Simulation summary

SevenNet-l3i5 (machine-learned potential) run on ZnMgSr4N4 (Cmmm) finished: speed of sound (shear waves, polycrystal) = 2.680 km s⁻¹, ΘD (elastic) = 327.8 K
PET-OMat-S (machine-learned potential) run on FeCo (Cmmm) finished: cell volume per atom = 11.4 Å³/atom [measured: FeCo (Pm-3m): volume 11.66 Å³/atom (diffraction)]
SevenNet-l3i5 (machine-learned potential) run on HgCdSTe (P3m1) finished: cell volume per atom = 31.5 Å³/atom
PBEsol run on Nb2Ag2N3F3 (C2), substitutional Co impurity at the Ag site (next to 3 F and 2 N), 25% Co finished: computed width of the largest electronic gap close to EF = 0.325 eV, computed HOMO-LUMO gap = 0.325 eV
r²SCAN run on Al5Sb4As (I-4) finished: computed band gap = 1.57 eV
PBE run on Nb2AsPO10 (P-4m2) finished: cell volume per atom = 13.1 Å³/atom
PBE run on MoGeSi(110) (I4mm), 9.3 Å film finished: average nearest-neighbor distance ⟨dNN⟩ = 2.571 Å, geometric slab thickness excluding atomic radii = 7.176 Å, minimum interatomic distance = 2.521 Å
LDA run on alpha-Li3N, neutral Li vacancy defect (6-fold site), 32-atom cell (remark: doubtful) finished: total magnetization of the cell = 0.905 μB
r²SCAN run on Ge3Si3N8 (R3), neutral N vacancy defect (next to 1 Ge and 2 Si), 28-atom cell finished: average outward displacement of the defect's nearest neighbors = -0.041 Å, largest host-atom relaxation distance = 0.300 Å
MACE-MPA-0 (machine-learned potential) run on cassiterite (SnO2) finished: cell volume per atom = 12.5 Å³/atom [measured: volume 11.92 Å³/atom (diffraction)]
PBE run on AlInMgO4(11-20) (R3m), 4.9 Å film finished: electron affinity = 3.94 eV
LDA run on AuIn2AgSn (Amm2) (remark: doubtful) finished: D(E) averaged from about 0.4 eV below to about 0.4 eV above EF = 0.384 states/eV per atom
PBE run on Al3Ga2NP4(010) (Cm), 3.7 Å film finished: ionization potential = 6.04 eV
PBEsol run on AlGaInP3(010) (Cm), 3.9 Å film finished: ionization potential = 5.67 eV
rSCAN run on Zn3Cd2MgO6 (P3m1) finished: computed width of the largest electronic gap close to EF = 0.448 eV, computed HOMO-LUMO gap = 0.448 eV
PBE0@PBE run on C (Ia-3), (001) surface, 6.7 Å film, hydrogen-capped finished: electron affinity = 0.47 eV